[PET-OMAD-S (machine-learned potential)] In3GaSe3S, 2D form, +0.75% biaxial strain in its plane (remark: without LO-TO splitting): highest zone-center phonon = 290 cm-1
[PET-MAD-S 1.6 (machine-learned potential)] GeSi7 (Pm, #6), +2.4% uniaxial strain along [001] (remark: without LO-TO splitting): highest zone-center phonon = 495 cm-1
[PET-OMat-S (machine-learned potential)] δ′-niobium nitride (P6_3/mmc, #194), +3% biaxial strain in the (0001) plane, other dimensions held (remark: without LO-TO splitting): highest zone-center phonon = 606 cm-1
[DFT (PBE)] YNbO4 (yttrium niobate) (P-4m2, #115) (remark: without LO-TO splitting): highest zone-center phonon = 627 cm-1 [measured: YNbO4 (M fergusonite (monoclinic), C2/c): highest zone-centre phonon 832 cm⁻¹ (Raman-active modes only, Raman spectroscopy)]
[PET-OMat-S (machine-learned potential)] Fe3Co2 (C2/m, #12) (remark: without LO-TO splitting): highest zone-center phonon = 293 cm-1
[PBE+D3(BJ)] Si2CGe (P-4m2, #115), +2% biaxial strain in the (001) plane, other dimensions held (remark: without LO-TO splitting): highest zone-center phonon = 594 cm-1
[DFT (PBEsol)] MoSnSi (P3_212, #153), -3% biaxial strain in the (0001) plane, other dimensions held (remark: without LO-TO splitting): highest zone-center phonon = 359 cm-1
[DFT (PBEsol)] LiNbO3 (lithium niobate) (C2/m, #12) (remark: without LO-TO splitting): highest zone-center phonon = 751 cm-1 [measured: LiNbO3 (R-3): highest zone-centre phonon 738 cm⁻¹ (powder, Raman scattering)]
[MACE-MPA-0 (machine-learned potential)] Mg6SeTe5 (Cmmm, #65), +1.6% biaxial strain in the (001) plane (remark: without LO-TO splitting): highest zone-center phonon = 180 cm-1
[PET-OMAD-S (machine-learned potential)] SrInBi (P63/mmc) (remark: without LO-TO splitting): highest zone-center phonon = 139 cm-1
[MACE-MPA-0 (machine-learned potential)] CaZn3O4 (Amm2, #38) (remark: without LO-TO splitting): highest zone-center phonon = 504 cm-1
[SevenNet-0 (machine-learned potential)] PbCuOS (Pmmm, #47) (remark: without LO-TO splitting): highest zone-center phonon = 371 cm-1
[MACE-MPA-0 (machine-learned potential)] antifluorite dimagnesium carbide (remark: without LO-TO splitting): highest zone-center phonon = 304 cm-1
[DFT (PBE)] NiB (nickel monoboride) (Pm-3m, #221) (remark: without LO-TO splitting): highest zone-center phonon = 311 cm-1
[DFT (PBEsol)] WSe3 (Pm-3m) (remark: without LO-TO splitting): highest zone-center phonon = 249 cm-1
[DFT (PBE)] NbBi (I4_1md, #109) (remark: without LO-TO splitting): highest zone-center phonon = 200 cm-1